hexagonal BaC4Ce2FNaO12 (P6_3/mmc) by r2SCAN+U -> shear modulus G 35 GPa, Young's modulus of elasticity 91 GPa
orthorhombic Ti3W13 (Amm2) by r2SCAN meta-GGA -> shear modulus G 120 GPa, Young's modulus of elasticity 315 GPa
triclinic Mg2O9V4 (P-1) by r2SCAN+U -> shear modulus G 97 GPa, Young's modulus of elasticity 251 GPa
tetragonal Ca2P3Pt7Sc (I-4m2) by r2SCAN meta-GGA -> shear modulus G 60 GPa, Young's modulus of elasticity 160 GPa
cubic Co7Pd (Fm-3m) by r2SCAN meta-GGA -> shear modulus G 90 GPa, Young's modulus of elasticity 234 GPa
monoclinic CrNbO4 (C2/m) by r2SCAN+U -> shear modulus G 73 GPa, Young's modulus of elasticity 192 GPa; vs lab value: CrNbO4 (alloy, P42/mnm): shear modulus 100 GPa, Young's modulus 253 GPa
tetragonal CaCd4Te5 (I-4m2) by r2SCAN+rVV10 -> shear modulus G 5 GPa, Young's modulus of elasticity 15 GPa
trigonal Cl6MnNb (P-31c) by r2SCAN+U -> shear modulus G 4 GPa, Young's modulus of elasticity 11 GPa
hexagonal Lu3Th (P6_3/mmc) by r2SCAN meta-GGA -> shear modulus G 30 GPa, Young's modulus of elasticity 74 GPa
Ti2IrGa3 (P63/mmc) by r2SCAN meta-GGA -> shear modulus G 64 GPa, Young's modulus of elasticity 168 GPa
trigonal As6BiK3Se12 (P-3) by r2SCAN+rVV10 -> shear modulus G 12 GPa, Young's modulus of elasticity 29 GPa
ZrOsSi (Pnma) by r2SCAN meta-GGA -> shear modulus G 110 GPa, Young's modulus of elasticity 281 GPa
tetragonal Ge2InLa2 (P4/mbm) by r2SCAN+rVV10 -> shear modulus G 37 GPa, Young's modulus of elasticity 93 GPa
orthorhombic CuOSc3 (Cmcm) by r2SCAN meta-GGA -> shear modulus G 54 GPa, Young's modulus of elasticity 140 GPa
Ba5Al5Pb (P-6m2) by r2SCAN meta-GGA -> shear modulus G 20 GPa, Young's modulus of elasticity 50 GPa
monoclinic Br7Hg3Rb (C2/m) by r2SCAN+rVV10 -> shear modulus G 7 GPa, Young's modulus of elasticity 18 GPa
CaAl2Se2S2 (R-3m) by r2SCAN+rVV10 -> shear modulus G 19 GPa, Young's modulus of elasticity 48 GPa
tetragonal Hf2Mg (I4/mmm) by r2SCAN meta-GGA -> shear modulus G 46 GPa, Young's modulus of elasticity 114 GPa
orthorhombic P4Ru (C222_1) by r2SCAN meta-GGA -> shear modulus G 118 GPa, Young's modulus of elasticity 283 GPa
orthorhombic Ba2Sb2Zn (Ibam) by r2SCAN meta-GGA -> shear modulus G 19 GPa, Young's modulus of elasticity 49 GPa
Zr3Ge2 (P4/mbm) by r2SCAN meta-GGA -> shear modulus G 85 GPa, Young's modulus of elasticity 210 GPa
rock-salt YSe (Fm-3m) by r2SCAN meta-GGA -> shear modulus G 36 GPa, Young's modulus of elasticity 95 GPa
cubic NTa3Zn2 (P4_132) by r2SCAN meta-GGA -> shear modulus G 133 GPa, Young's modulus of elasticity 334 GPa
monoclinic CaFeMgNaO12Si4 (C2) by r2SCAN+U -> shear modulus G 72 GPa, Young's modulus of elasticity 179 GPa